Q: What does DFT (PBE) give for the (11-20) surface of BeGeAs2 (R3m) (3.9 Å film)?
A: The ionisation energy is 5.35 eV.

Q: What does PBE+D3(BJ) give for a sheet of Sb2SeTe2 (R3m) (3 layers) (remark: doubtful)?
A: The ionisation energy is 5.26 eV.

Q: What does DFT (PBEsol) give for a 2D sheet of Cl3 Fe1 (P312, No. 149) (2 monolayers)?
A: The electron affinity (EA) is 6.77 eV.

Q: What does DFT (PBEsol) give for ordered Cs₀.₅Na₁.₅O (C2/m, No. 12)?
A: The minimum interatomic distance is 2.268 Å.

Q: What does HSE06@PBE give for a 2D sheet of ordered In₀.₅Ga₀.₅S (R3m, No. 160) (2 monolayers) (remark: doubtful)?
A: The electron affinity (EA) is 4.51 eV.

Q: What does DFT (PBEsol) give for a neutral Al-on-In antisite in Al1 Ga2 In1 O6 (R3, No. 146) (40-atom host supercell, chemical potentials taken from the elemental phases)?
A: The E_form is -3.47 eV.

Task: estimate the hybrid DFT (HSE06) result for a substitutional As impurity at the S site in spinel CdAl₂S₄ (with 12.5% arsenic) (remark: doubtful: the moment doesn't fit the electron count, so bands are partly filled on this k-mesh).
Answer: calculated widest DOS gap near the Fermi level EF 1.441 eV, calculated energy gap between occupied and unoccupied states 0.000 eV, total magnetic moment per cell 0.500 μ_B and largest local magnetic moment (spin contribution) 0.155 μ_B
Measurements on undoped CdAl2S4 (I-4) find a band gap of 3.82 eV (single crystal, 295 K, transmittance and reflectance).

Q: What does DFT-LDA give for ordered Ga₀.₅Al₀.₅N (P3m1, No. 156)?
A: The volume is 10.7 A^3/atom.